First-principles data

Formula  Symmetry  Case  Theory  Remark  Result  experiment
La3As2Te  Immm  -  DFT-r2SCAN  -  ρ 6.158 g cm⁻³; avg. NN distance rNN 3.073 angstrom; unit-cell parameter a 4.423 angstrom; cell parameter along the b axis 6.314 angstrom; lattice parameter c 13.40 angstrom; avg. NN distance at the Te site (6 neighbors) 3.238 angstrom  -
monoclinic Cu3AsTe2Se2  No. 5  +3% uniaxial strain along [001]  SevenNet-l3i5 (machine-learned potential)  without LO-TO splitting  top zone-centre optical mode 195 cm-1  -
ScMo2Al4  I4/mmm  -  SevenNet-0 (machine-learned potential)  without LO-TO splitting  top zone-centre optical mode 331 cm-1  -
cubic LiHfIrGe  No. 216  -  DFT-PBEsol  -  volume per atom 14.9 Å³/atom  -
orthorhombic Lu2InF7  No. 65  -  SevenNet-0 (machine-learned potential)  -  Debye temperature ΘD from the average sound velocity 291.5 K  -
rhombohedral SrIn2P2  No. 166  -  PET-OMat-S (machine-learned potential)  -  elastic stiffness constant C44 21.86 GPa; VRH Poisson's ratio 0.265; longitudinal acoustic velocity (polycrystalline average) 4.313 km/s; polycrystalline transverse sound velocity 2.438 km/s; Debye temperature ΘD from the average sound velocity 269.4 K  -
hexagonal Fe3PbSb2  No. 187  -  MACE-MPA-0 (machine-learned potential)  without LO-TO splitting  top zone-centre optical mode 179 cm-1  -
trigonal ScInGa2N4  No. 156  at 1.5 GPa  DFT-PBEsol  -  softest optical mode frequency at q = 0 (negative if unstable) 75.45 cm-1; average κL at room temperature 47.74 W/m-K; in-plane (⊥ c) lattice thermal conductivity at room temperature 59.10 W/m-K; lattice thermal conductivity in the c direction at room temperature 25.02 W/m-K; direction-averaged lattice contribution to the thermal conductivity at room temperature with every element isotopically pure 49.69 W/m-K  -
monoclinic SnPtTe4  No. 10  -  PET-OMAD-S (machine-learned potential)  -  softest optical mode frequency at q = 0 (negative if unstable) 35.64 cm-1  -
hexagonal Nb4GaC2P  No. 187  -  DFT-PBEsol  doubtful: the average over energy may be far from the value at the Fermi level itself, and can even change the other way  mean density of states in a window of roughly ±0.2 eV centred on EF 0.372 states/eV per atom  -
monoclinic MgNb2O6  No. 12  -  DFT-HSE06  doubtful: the cells may differ in a second way, such as a distortion that only some of them made, so their differences needn't come from the stated change  volume per atom 12.4 Å³/atom  MgNb2O6 (Pbcn): volume 11.31 Å³/atom (diffraction)
cubic AlVO4  No. 216  -  DFT-PBEsol  -  electron effective mass m* 3.29 m0  -